DFT results

* trigonal RuCo2 (0001) surface (P-3m1), film thickness 18.7 Å: LDA calculated energy band gap 0.00 eV
* orthorhombic WGeSi (Cmmm): r²SCAN calculated energy band gap 0.00 eV
* B2 MgSc (110) surface (Pm-3m), film thickness 7.6 Å: r2SCAN+rVV10 calculated energy band gap 0.00 eV
* rhombohedral CuYOS (R3m): PBEsol calculated energy band gap 1.01 eV
* rhombohedral TlBiTe2 (R-3m): WC calculated energy band gap 0.31 eV
* Ge5STe4 (Cm), (010) surface, 8.3 Å film: HSE06 calculated energy band gap 1.26 eV
* β-NaFeO2-type MgSiN2 (100) surface, film thickness 13.2 Å: PBE0@PBE calculated energy band gap 4.30 eV [experiment: bulk MgSiN2 (wurtzite-type superstructure, orthorhombic, Pna21): band gap 5.6 eV (powder, X-ray absorption and emission spectroscopy)]
* hexagonal CsMgCl3 (P63/mmc): LDA calculated energy band gap 4.68 eV [experiment: band gap 8.5 eV]
* anhydrite (CaSO4) (Cmcm), (100)-oriented surface, film thickness 10.5 Å: PBEsol0 calculated energy band gap 8.13 eV
* orthorhombic SrCaSi (001) surface (Pnma), film thickness 9.0 Å: PBEsol calculated energy band gap 0.28 eV
* alpha-Zr (10-10) surface (P63/mmc), film thickness 11.0 Å: LDA calculated energy band gap 0.00 eV [experiment: bulk Zr (hexagonal, P63/mmc): band gap 0 eV (a metal, no gap)]
* carobbiite (KF): PBE+D3 calculated energy band gap 6.11 eV [experiment: band gap 11.0 eV (rock-salt, approximate)]
* CaMg2Bi2, (11-20) slab, ~10 Å thick: HSE06 calculated energy band gap 1.08 eV
* C11b Cr2Al (110) surface (I4/mmm), film thickness 10.3 Å: PBEsol (remark: doubtful) calculated energy band gap 0.00 eV
* monoclinic Au3Cd2 (001) surface (C2/m), film thickness 9.5 Å: PBEsol calculated energy band gap 0.00 eV
* hexagonal BN (P-6m2): HSE06@PBE calculated energy band gap 5.63 eV [experiment: optical gap 6.04 eV (deep-UV cryogenic micro-photoluminescence of the exciton)]